First-principles data

- stannite Cu2MnSnS4 (I-42m): MACE-MPA-0 (machine-learned potential) volume per atom 20.6 Å^3/atom
- HfMoN$_{2}$ (P$\bar{3}$m1), +1.6% biaxial strain in the (10-10) plane: PET-OMat-S (machine-learned potential) volume per atom 11.2 Å^3/atom
- In$_{3}$AuP$_{4}$ (Pmmm), on the lattice of In3GaP4: PBE+D3(BJ) calculated energy band gap 0.00 eV
- RuRhNi (P3m1): PET-OMat-S (machine-learned potential) bulk elastic modulus 239 GPa
- WSSe, nanosheet: PET-MAD-S 1.6 (machine-learned potential) (remark: without LO-TO splitting) highest-frequency Γ mode without LO–TO splitting 405 cm⁻¹
- beta-Fe2PO5 (I41/amd), at 10 GPa: r2SCAN a-axis length 5.275 Å, c lattice constant 12.16 Å, ρ$_{calc}$ 4.369 g/cm³, average distance from each atom to its closest neighbor 1.702 Å, shortest O–neighbor distance in the first coordination shell 1.515 Å, maximum first-shell O–neighbour separation r$_{max}$ 2.013 Å [experimental value: Fe2PO5 (α, Pnma) at ambient pressure: density 4.039 g/cm³ (single crystal); Fe2PO5 (I41/amd) at ambient pressure: a = 5.336, c = 12.457 Å (293 K, diffraction)]
- SnZnO$_{2}$ (P4/nmm): r2SCAN+D3(BJ) orientationally averaged effective hole mass (harmonic average) 0.631 mₑ
- Ba$_{2}$HfTaO$_{6}$ (P4/mmm), -3.6% uniaxial strain along [001]: PBE a-axis length 4.201 Å, c lattice constant 8.046 Å, ρ$_{calc}$ 8.538 g/cm³, average distance from each atom to its closest neighbor 2.218 Å, shortest Ta–neighbor distance in the first coordination shell 1.975 Å, maximum first-shell Ta–neighbour separation r$_{max}$ 2.100 Å
- Nb$_{4}$VC$_{5}$ (R$\bar{3}$m), -1% biaxial strain in the (11-20) plane: PBEsol c lattice constant 37.48 Å, ρ$_{calc}$ 7.680 g/cm³, average distance from each atom to its closest neighbor 2.161 Å, shortest Nb–neighbor distance in the first coordination shell 2.186 Å, maximum first-shell Nb–neighbour separation r$_{max}$ 2.221 Å, out-of-plane strain normal to (11$\bar{2}$0) 0.677 %
- InAlN$_{2}$ (P3m1): PBEsol shear modulus (VRH average) 72.11 GPa, E$_{Hill}$ 188.3 GPa, c$_{11}$ 260.0 GPa, c$_{12}$ 109.4 GPa, c$_{13}$ 102.1 GPa
- MoSeTe (R3m): rVV10 average electron effective mass 0.60 mₑ
- KLiTe (P4/nmm), +3% biaxial strain in the (001) plane, other dimensions held: r2SCAN+D3(BJ) (remark: doubtful) orientationally averaged effective hole mass (harmonic average) 0.722 mₑ
- ScIn$_{2}$GaN$_{4}$ (Cm), -1% biaxial strain in the (001) plane: LDA energy relative to the unstrained structure 2.053 meV atom⁻¹, ⟨σ$_{∥}$⟩ (tension positive) -2.386 GPa
- BaCuSnO$_{4}$ (I4mm), at 8 GPa: PBE volume per atom 13.6 Å^3/atom
- ZrTi$_{2}$ (P6/mmm), +1.5% biaxial strain in the (0001) plane: PBEsol a-axis length 4.724 Å, c lattice constant 2.944 Å, ρ$_{calc}$ 5.457 g/cm³, average distance from each atom to its closest neighbor 2.800 Å, shortest Ti–neighbor distance in the first coordination shell 2.727 Å, maximum first-shell Ti–neighbour separation r$_{max}$ 3.099 Å
- fluorite-type PtGa$_{2}$ (Fm$\bar{3}$m), on the lattice of PtAl2: PBE density of states within about 0.2 eV of the Fermi energy 0.369 states/eV per atom, mean carrier speed at the Fermi energy 10.84 10⁵ m/s
- AgCuSn$_{2}$ (Pnnm): RPBE volume per atom 22.4 Å^3/atom
- W2C (P-31m), -1.2% biaxial strain in the (10-10) plane: PET-OMat-S (machine-learned potential) volume per atom 12.5 Å^3/atom
- Al$_{4}$Sb$_{3}$P (Amm2), Imm2 order: PBEsol ΔE relative to the P$\bar{4}$3m configuration 9.590 meV atom⁻¹
- LiBiTi$_{2}$O$_{6}$ (R3), +3% biaxial strain in the (0001) plane, other dimensions held: PBE calculated energy band gap 2.80 eV
- Ca2ZrMnBi4 (P-4m2): r2SCAN net spin moment 0.36 μB/atom
- HfNb$_{7}$C$_{2}$N$_{6}$ (Pmm2): PBE heat of formation -0.99 eV per atom
- RuNi$_{3}$Si$_{2}$ (P$\bar{3}$m1): PBE heat of formation -0.49 eV per atom
- Ge$_{2}$ZrSiO$_{6}$ (Pmm2): r2SCAN orientationally averaged effective hole mass (harmonic average) 0.625 mₑ
- VW$_{2}$N$_{3}$ (R32), R32 order with 42% unlike pairs: PBE (remark: doubtful: it includes the strain energy of another functional's geometry) energy per atom referenced to the R32-ordered phase with 67% unlike pairs 15.64 meV atom⁻¹
- Hf$_{2}$Pt$_{2}$Se$_{3}$S$_{5}$, nanosheet: PBE E$_{vac}$ − E$_{VBM}$ 5.62 eV
- WTi$_{3}$Si$_{4}$ (Pmm2), -1% biaxial strain in the (001) plane: PET-MAD-S 1.6 (machine-learned potential) volume per atom 14.6 Å^3/atom
- WMoTe$_{4}$, nanosheet, +3% uniaxial strain along a shortest lattice vector: PW91 (remark: doubtful: the k-points may have missed a band edge, or a crossing of bands) calculated E$_{g}$^dir 0.973 eV
- WMoS$_{4}$ (P$\bar{6}$m2): r2SCAN+rVV10 bulk elastic modulus 59 GPa
- demicheleite-(Cl) (BiSCl) (Pnma), -1.5% uniaxial strain along [010]: LDA volume per atom 23.6 Å^3/atom [experimental value: unstrained BiSCl (Pnma): volume 25.79 Å³/atom (diffraction)]
- Cs2BrI (P4/mmm), -1.5% biaxial strain in the (001) plane, other dimensions held: PBE average distance from each atom to its closest neighbor 3.848 Å, shortest Br–neighbor distance in the first coordination shell 3.815 Å, maximum first-shell Br–neighbour separation r$_{max}$ 3.815 Å
- Fe$_{2}$Re (P6$_{3}$/mmc): r2SCAN net spin moment 1.43 μB/atom